Calculated properties

Task: estimate the vdW-DF-cx result for CSi5 (space group R32, rhombohedral) (remark: doubtful: it includes the strain energy of another functional's geometry).
Answer: formation energy 0.24 eV/atom

Q: What does PBEsol give for PtRh2Sr2 (space group Immm, orthorhombic) (using the Sr2Rh2Ni cell parameters)?
A: The density of states within about 0.2 eV of the Fermi level is 0.848 states/eV per atom.

Task: estimate the r2SCAN result for AuIn3Sc2 (space group P3m1, trigonal).
Answer: density of states within about 0.2 eV of the Fermi level 0.216 states/eV per atom

Q: What does HSE06 give for Ba2CuSi2O7 (space group P-421m)?
A: The lattice constant a is 8.316 Å, the lattice constant c is 5.308 Å, the density is 4.581 g/cm³, the mean distance to the nearest neighbour is 1.819 Å, the shortest distance from O to its first shell of neighbours is 1.602 Å and the longest distance from O to its first shell of neighbours is 1.674 Å.
In experiments on it, a = 8.284, c = 5.313 Å (diffraction).

Q: What does HSE06 give for MnNiS2 (space group R-3m)?
A: The largest spin moment on one atom is 2.418 μB.

Task: estimate the HSE06 result for NaK3ZrSe2S2 (space group Cmm2).
Answer: calculated band gap 3.42 eV

Q: What does SevenNet-l3i5 (machine-learned potential) give for Sr2NaO2I (space group R-3m)?
A: The bulk modulus is 38 GPa.

Task: estimate the r2SCAN result for D022 TaPd3 (space group I4/mmm) (+0.8% uniaxial strain along [100]).
Answer: calculated band gap 0.00 eV

Q: What does HSE06 give for Ge2Ni (space group C2/m, monoclinic)?
A: The calculated band gap is 0.00 eV.

Q: What does PET-OMat-S (machine-learned potential) give for CoMn2Pd3Pt2 (space group Amm2, orthorhombic)?
A: The shear modulus (Hill average) is 61.69 GPa, the Young's modulus (Hill average) is 160.9 GPa, the Poisson's ratio (Hill average) is 0.304, the longitudinal speed of sound in a polycrystal is 4.183 km/s, the transverse speed of sound in a polycrystal is 2.220 km/s and the elastic Debye temperature is 302.5 K.

Task: estimate the r2SCAN result for C2ScTa (space group Pmmn, orthorhombic) (uniaxially strained by -1% along [100]).
Answer: lattice constant a 3.171 Å, lattice constant b 4.534 Å, lattice constant c 6.492 Å, density 8.892 g/cm³, mean distance to the nearest neighbour 2.216 Å and shortest distance from Sc to its first shell of neighbours 2.271 Å

Task: estimate the r2SCAN result for PbSc2 (space group P4/nmm, tetragonal).
Answer: formation energy -0.54 eV/atom

Q: What does WC give for Li4S4Sn (space group I-42m, tetragonal)?
A: The volume is 21.4 Å³/atom.

Q: What does PBEsol give for Fe (space group Fm-3m, cubic) (+2.4% [001]/[110] shear strain)?
A: The magnetic moment is 0.48 μB/atom.
Measurements on unstrained Fe (Im-3m) find a saturation moment per atom of 2.22 μB (bulk).

Task: estimate the r2SCAN result for NaCl-type CoN.
Answer: volume 7.9 Å³/atom

Task: estimate the HSE06 result for Ag2Al6CoRu (space group P3m1, trigonal) ((10-10) in-plane biaxial strain of -2.4%).
Answer: volume 15.3 Å³/atom